Simulation summary

AuCuSnBi (P3m1) | r²SCAN+rVV10 | density of states within about 0.2 eV of the Fermi energy 0.432 states/eV per atom | mean Fermi speed 8.081 10⁵ m/s
ordered InP0.25As0.25Sb0.5 (R3m), biaxial ε∥ = +1%, (0001) plane | GGA-PBEsol (remark: doubtful) | density of states within about 0.2 eV of the Fermi energy 0.048 states/eV per atom
Pb2TiMoO6 (P4/mmm) | r²SCAN | density of states within about 0.2 eV of the Fermi energy 0.263 states/eV per atom
gamma-titanium monohydride (P42/mmc), biaxial ε∥ = +1.2%, (001) plane | TPSS | density of states within about 0.2 eV of the Fermi energy 0.546 states/eV per atom | mean Fermi speed 2.631 10⁵ m/s
CoRu (R-3m), at the lattice parameters of CoFe | SCAN | density of states within about 0.2 eV of the Fermi energy 1.039 states/eV per atom | mean Fermi speed 5.022 10⁵ m/s | maximum local spin moment 1.270 μ_B
MoSnS2Te2, sheet | GGA-PBEsol | density of states within about 0.2 eV of the Fermi energy 0.426 states/eV per atom
Ta3NiC4 (Immm) | GGA-PBE | density of states within about 0.2 eV of the Fermi energy 0.405 states/eV per atom
Hf3Mo3Sn2 (R32), (11-20) biaxial strain, ε∥ = +2.4%, ε⊥ = 0 | MS2 | density of states within about 0.2 eV of the Fermi energy 0.997 states/eV per atom
ordered Pt2Ge0.5Si0.5 (P-6m2) | r²SCAN | density of states within about 0.2 eV of the Fermi energy 0.399 states/eV per atom
Rb3Sr (Pm-3m) | GGA-PBEsol | density of states within about 0.2 eV of the Fermi energy 1.105 states/eV per atom | mean Fermi speed 4.618 10⁵ m/s
HgHfNSb (P3m1) | GGA-PBEsol (remark: doubtful) | density of states within about 0.2 eV of the Fermi energy 0.185 states/eV per atom
TaReTe4 (P-6m2) | r²SCAN | density of states within about 0.2 eV of the Fermi energy 0.740 states/eV per atom
NiAl2 (P-3m1), +0.5% biaxial strain in the (0001) plane | r²SCAN | density of states within about 0.2 eV of the Fermi energy 0.395 states/eV per atom | strain energy per atom 0.558 meV per atom | average in-plane stress (tensile positive) 1.420 GPa
LiCdB2 (P-6m2), at 6 GPa | GGA-PBE | density of states within about 0.2 eV of the Fermi energy 0.204 states/eV per atom | mean Fermi speed 9.184 10⁵ m/s
A15 V3Sb (Pm-3n) | DFT-LDA | density of states within about 0.2 eV of the Fermi energy 0.693 states/eV per atom
Zr2VSe3Te3 (P3m1) | PBE+D3(BJ) | density of states within about 0.2 eV of the Fermi energy 0.466 states/eV per atom | DOS spin polarization near EF 43.54 % | maximum local spin moment 1.279 μ_B
1H-CaAlSi (P-6m2), (0001) biaxial strain, ε∥ = +1.5%, ε⊥ = 0 | GGA-PBE | density of states within about 0.2 eV of the Fermi energy 0.351 states/eV per atom | mean Fermi speed 6.546 10⁵ m/s | strain energy per atom 6.108 meV per atom | average in-plane stress (tensile positive) 2.865 GPa
NbMoN2 (P-6m2), under 10 GPa pressure | WC | density of states within about 0.2 eV of the Fermi energy 0.365 states/eV per atom
lanthanum monoselenide (LaSe) (Fm-3m), at the lattice parameters of LaTe | GGA-PBEsol | density of states within about 0.2 eV of the Fermi energy 0.767 states/eV per atom | mean Fermi speed 5.558 10⁵ m/s
ScFeGe (P-62m) | GGA-PBE | density of states within about 0.2 eV of the Fermi energy 1.021 states/eV per atom | DOS spin polarization near EF -48.95 % | maximum local spin moment 1.968 μ_B [experiment: ordered moment 0.53 μB (hexagonal Fe2P-type, single crystal, for Fe, 4 K, single-crystal neutron diffraction)]
W2CoPt (Pmm2) | GGA-PBEsol | density of states within about 0.2 eV of the Fermi energy 0.574 states/eV per atom | mean Fermi speed 4.508 10⁵ m/s
WMo2Ni2 (C2/m), +2% axial strain along [100] at fixed cross-section | GGA-PBE | density of states within about 0.2 eV of the Fermi energy 0.737 states/eV per atom | strain energy per atom 6.770 meV per atom | σ (uniaxial, tension positive) 7.833 GPa
IrPdSi2 (Pmm2), on the lattice of IrNiSi2 | r²SCAN | density of states within about 0.2 eV of the Fermi energy 0.257 states/eV per atom | mean Fermi speed 6.034 10⁵ m/s
CuSn3O4 (P4mm), biaxial ε∥ = +2%, (001) plane | r²SCAN+rVV10 | density of states within about 0.2 eV of the Fermi energy 0.213 states/eV per atom | strain energy per atom 8.413 meV per atom | average in-plane stress (tensile positive) 4.120 GPa
NbTiO4 (Cmmm) | GGA-PBEsol | density of states within about 0.2 eV of the Fermi energy 0.562 states/eV per atom | ΔE (vs. P4/mmm phase) -172.4 meV per atom
Nb2AlC MAX phase, under 12 GPa pressure | DFT-LDA | density of states within about 0.2 eV of the Fermi energy 0.357 states/eV per atom
LiAg3 (Cmmm) | DFT-LDA | density of states within about 0.2 eV of the Fermi energy 0.298 states/eV per atom | mean Fermi speed 10.47 10⁵ m/s
hexagonal tungsten carbide, biaxial ε∥ = -2%, (0001) plane | PBEsol+SOC | density of states within about 0.2 eV of the Fermi energy 0.141 states/eV per atom
AlGaNAs (Cm) | LAK | density of states within about 0.2 eV of the Fermi energy 0.091 states/eV per atom
C40 vanadium digermanide (P6422) | PW91 | density of states within about 0.2 eV of the Fermi energy 0.631 states/eV per atom
B2 NbRu (Pm-3m) | SCAN | density of states within about 0.2 eV of the Fermi energy 1.395 states/eV per atom | mean Fermi speed 3.385 10⁵ m/s
HgBa2CdO4 (P4/mmm) | revTPSS | density of states within about 0.2 eV of the Fermi energy 0.153 states/eV per atom